Computed values

Crystal  Symmetry  Case  experiment  Theory  Remark  Result
Tl3Al3P3Sb2As  P31m  -  -  PET-OMat-S+D3(BJ) (machine-learned potential)  -  formation energy -0.01 eV per atom
orthorhombic PtCoGe<sub>2</sub>  No. 31  (1 0 0) surface plane, film thickness 7.2 Å  -  PBE  -  work function 4.61 eV
w-BN  P63mc  neutral Li interstitial, under +1.5% of biaxial strain in the (0001) plane, 36-atom cell, B-rich  -  PBEsol  -  formation energy 6.99 eV
Sc3InN4  I4/mmm  (100) surface, 9.0 Å film  -  r2SCAN  -  ionization potential 4.10 eV
GeBiSbTe4  Pm  -  -  PBE  doubtful  mean electron effective mass 0.23 electron masses
rhombohedral alumina (Al<sub>2</sub>O<sub>3</sub>)  No. 160  (11-20) surface plane, film thickness 9.1 Å  bulk Al2O3 (hR10, R-3c): band gap 8.7 eV (ceramic, >99% purity)  HSE06@PBE  -  calculated band gap 4.98 eV
rhombohedral ordered Mg<sub>0.6</sub>Zn<sub>0.4</sub>O  No. 166  substitutional Bi impurity at the Zn site, 1 in every 14 substituted  -  PBE  doubtful: it includes the strain energy of another functional's geometry  substitution energy 3.71 eV
rhombohedral germanium selenide (GeSe)  No. 160  -  GeSe (Pnma): volume 22.91 Å³/atom (diffraction)  rev-vdW-DF2  -  volume 23.9 Å³ per atom